Calculated properties

crystal	symmetry	system	functional	remark	result	expt.
NbGeO4	Cmmm	biaxially strained by +2% in the (001) plane	PBEsol+DMFT	-	largest paramagnetic-state d-shell local moment at long times 0.173 μB; maximum instantaneous local moment of a d shell 1.430 μB; quasiparticle mass enhancement 1/Z 1.158	-
Sn2N2BrI	Pmm2	-	r2SCAN+D3(BJ)	-	reciprocal of the direction-averaged inverse hole effective mass 0.480 m_0; polycrystalline shear modulus in the Voigt-Reuss-Hill approximation 27.11 GPa; E_Hill 66.66 GPa; Hill-averaged Poisson ratio 0.230	-
TiAl5TaCr2	Cm	-	r²SCAN	-	average volume per atom 14.6 Å3/atom	-
AlB2-type HfB2	P6/mmm	-	CHGNet 0.3.0 (machine-learned potential)	-	average volume per atom 10.0 Å3/atom	volume 9.90 Å³/atom (diffraction)
Cs2TaBr6	Fm-3m	-	HSE	doubtful: the result may have an error that comes from the set-up or the analysis; without LO-TO splitting	highest phonon wavenumber at q = 0 (without LO–TO splitting) 237 1/cm	-
In3GaP3As	Cm	in the unit cell of In3GaP3Sb	r²SCAN	-	median optical transition energy 3.915 eV	-
CdZn7O8	P3m1	-	HSE	-	calculated direct gap Eg,dir 1.721 eV	-
Zn2Pb3SnS6	P3m1	-	GGA-PBEsol	-	average volume per atom 21.9 Å3/atom	-
Pd3Zn8	C2/m	-	r²SCAN	-	minimum optical phonon frequency ω_min at the Γ point (imaginary modes negative) 65.88 1/cm	-
C18H4Cl4As4S4	P-1	uniaxial [001] strain of -1.5%	r2SCAN+D3(BJ)	-	average volume per atom 15.9 Å3/atom	-
L12 Fe3Pt	Pm-3m	+4.5% uniaxial strain along [110]	DFT-LDA	-	calculated bandgap energy 0.00 eV	-
Cu5Zn4Al	P4/mmm	-	HSE	-	calculated bandgap energy 0.00 eV	-
MgCdHg2Se4	P3m1	P3m1 configuration, 10% heteroatomic pairs	HSE	-	theoretical density 6.190 g cm⁻³; average nearest-neighbor distance 2.638 Å; cell length a 4.334 Å; unit-cell edge length c 28.16 Å	-
In7NSb6	R3m	-	PET-OMat-S (machine-learned potential)	-	formation energy per atom 0.06 eV/atom	-
HfAu8	I4/mmm	-	MACE-MPA-0 (machine-learned potential)	-	minimum optical phonon frequency ω_min at the Γ point (imaginary modes negative) 45.90 1/cm	-
silver gallium telluride	I4/mcm	-	vdW-DF-cx	-	average DOS within approximately ±0.2 eV of the Fermi level 0.198 states/eV per atom	-